Calculations on F4 Hg1 Pb1 (R-3m) with DFT (r2SCAN) yield an average volume per atom of 15.7 Å³ per atom.
With DFT (r2SCAN), we obtain for Ag1 Pd1 Zn2 (Fm-3m) an average volume per atom of 14.7 Å³ per atom.
With DFT (r2SCAN), we obtain for ilmenite silver antimonate an average volume per atom of 13.8 Å³ per atom. In the lab, AgSbO3 (Fd-3m) shows a volume of 13.44 Å³/atom (298 K, diffraction).
Calculations on Ca1 P1 Pt1 (I41md) with DFT (r2SCAN) yield an average volume per atom of 19.5 Å³ per atom.